crystal & symmetry & system & experiment & functional & remark & result \\
\hline
CaCuAl$_4$ & Cmcm, No. 63 & - & - & r2SCAN+rVV10 & - & width of the hyperbolic range of photon energy 0.00 eV; chroma C* 1; lightness L* 84; redness a* 0.00; yellowness b* -1; least plasma energy over polarisations 3.66 eV \\
CaBe$_2$N$_2$ (001) surface & I4/mcm, No. 140 & - & - & r2SCAN & - & surface energy 1.09 J/m2 \\
pyrochlore Dy$_2$Sn$_2$O$_7$ & - & - & - & r2SCAN0 & 4f levels left out & calculated band gap 5.93 eV \\
Sr$_2$Bi$_2$O$_5$ & P2$_1$/m, No. 11 & - & - & r2SCANh & - & electronic permittivity 3.94; lowest optical vibration at Γ 42 cm⁻¹; highest vibration at Γ, with the longitudinal shift 683 cm⁻¹ \\
Ca$_3$Ga$_2$Ge$_4$O$_{14}$ & C2, No. 5 & - & - & Slack's formula on r2SCAN's elastic constants & - & lattice thermal conductivity at 300 K by Slack's formula 2.0 W/(m K) \\
Y$_4$Zr$_3$O$_{12}$ & P$\bar{1}$, No. 2 & - & - & HSE06 & - & magnetic moment 0.00 μB/atom \\
YRhSi (101) surface & Pnma, No. 62 & - & - & r2SCAN & - & work function 2.87 eV \\
Ti$_3$NbO$_8$ (10$\bar{2}$) surface & P2/m, No. 10 & - & - & r2SCAN+rVV10 & - & surface energy 0.89 J/m2 \\
K2SiAs2 & Ibam & (100) surface & - & r2SCAN+rVV10 & - & surface energy 0.37 J/m2 \\
Tl4Te3Se & I4/mcm & - & - & HSE06 & - & calculated band gap 0.00 eV \\
CdGaPS & R3m, No. 160 & - & - & r2SCAN's bands fitted to HSE06's (with spin-orbit coupling) & - & band gap of the bands used, in HSE06 with spin-orbit coupling 2.30 eV \\
B2 ScRu & Pm$\bar{3}$m, No. 221 & - & - & r2SCAN & - & root-mean-square Fermi velocity 7.01 10⁵ m/s; plasma frequency along a 7.64 eV; plasma frequency along b 7.64 eV; plasma frequency along c 7.64 eV \\
Ti3Nb2Mo & C2/m & (31-2) surface & - & r2SCAN & - & work function 4.49 eV \\
Y$_4$Ni$_3$Zn & Pmm2, No. 25 & - & - & r2SCAN, at 300 K with vibrations & - & volume at 300 K with vibrations by r2SCAN 21.05 Å³ per atom \\
SrLa2Ga6 & P6/mmm & spin-orbit: if heavy & - & anisotropic Eliashberg theory in r2SCAN & - & superconducting temperature by anisotropic Eliashberg theory in r2SCAN, with any correction for spin-orbit coupling 0.3 K \\
half-Heusler MgCuSb & - & - & - & r2SCAN & - & root-mean-square Fermi velocity 5.91 10⁵ m/s; plasma frequency along a 2.22 eV; plasma frequency along b 2.22 eV; plasma frequency along c 2.22 eV \\
TlTiSbO$_6$ & P312, No. 149 & - & - & r2SCAN+U+rVV10 & - & volume 12.2 Å³/atom \\
Na$_2$AuAs & Cmcm, No. 63 & carriers: holes & - & HSE06 with spin-orbit coupling where it matters, at 300 K & - & density-of-states mass of the holes in HSE06 1.48 mₑ \\
MgNi2Sn2 & P-3m1 & - & - & r2SCAN & - & volume 17.2 Å³/atom \\
Ruddlesden-Popper Ba2ZrO4 & I4/mmm & - & - & DD-r2SCANH with spin-orbit coupling & - & calculated band gap 5.65 eV \\
LiSrYS$_3$ & Cmcm, No. 63 & - & - & r2SCAN & - & magnetic moment 0.00 μB/atom \\
ZrTa$_3$C$_4$ & I4/mmm, No. 139 & - & - & the Boltzmann equation for a metal (on r2SCAN's electron-phonon coupling, with PBEsol's spin-orbit correction) & - & mean free path of electrons at 300 K in r2SCAN, with any correction for spin-orbit coupling 4.1 nm; phonon-limited resistivity at 300 K 22.39 μΩ cm; resistivity at 300 K of a square wire 8 nm wide in r2SCAN, with any correction for spin-orbit coupling 26.9 μΩ cm; Drude lifetime of the electrons at 300 K in r2SCAN, with any correction for spin-orbit coupling 4.5 fs; ratio of the highest to the lowest resistivity by direction in r2SCAN, with any correction for spin-orbit coupling 1.12; phonon-limited resistivity at 300 K along the best direction in r2SCAN, with any correction for spin-orbit coupling 21.61 μΩ cm \\
Ag5I4Cl & R3m & - & - & Boltzmann equation in r2SCAN & - & mean width of the phonons, as a share of their frequency, at 300 K by the Boltzmann equation in r2SCAN 30.40 % \\
ScInS$_3$ & Cmc2$_1$, No. 36 & - & - & perturbation theory (r2SCAN) & - & electronic permittivity, as AMSET was given it 5.9 \\
Ba2P7Cl & P21/m & - & - & r2SCAN with the gap of HSE06, with independent particles & - & film's extinction coefficient k at 193 nm 2.24; film's refractive index n at 193 nm 2.46 \\
Fe$_{38}$O$_{39}$ & P$\bar{1}$, No. 2 & - & - & r2SCAN+U & - & magnetic moment 0.00 μB/atom \\
OsGe & P2$_1$3, No. 198 & - & - & Boltzmann equation in r2SCAN & - & ratio of the best direction's lattice thermal conductivity to the worst's at 300 K by the Boltzmann equation in r2SCAN 1.00; lattice thermal conductivity in its worst direction at 300 K by the Boltzmann equation in r2SCAN 9.07 W/(m K); mean width of the phonons, as a share of their frequency, in r2SCAN at 300 K 0.7 %; mean lattice thermal conductivity at 300 K by the Boltzmann equation in r2SCAN 9.07 W/(m K) \\
Fe$_3$Al$_8$ & C2/c, No. 15 & - & - & r2SCAN+rVV10 & - & volume 13.4 Å³/atom \\
Nb$_4$SiC$_3$ (10$\bar{1}$2) surface & P6$_3$/mmc, No. 194 & - & - & r2SCAN & - & work function 3.60 eV \\
tetragonal SiS$_2$ & I$\bar{4}$2d, No. 122 & - & volume = 21.34 Å³/atom (diffraction) & r2SCAN & - & volume 22.4 Å³/atom \\
Al$_2$GeSe & Pna2$_1$, No. 33 & - & - & r2SCAN & - & bulk modulus 63 GPa \\
Ni$_3$Mo$_2$O$_8$(TeO$_3$) & C2/m, No. 12 & - & - & r2SCAN+U & - & bulk modulus 106 GPa \\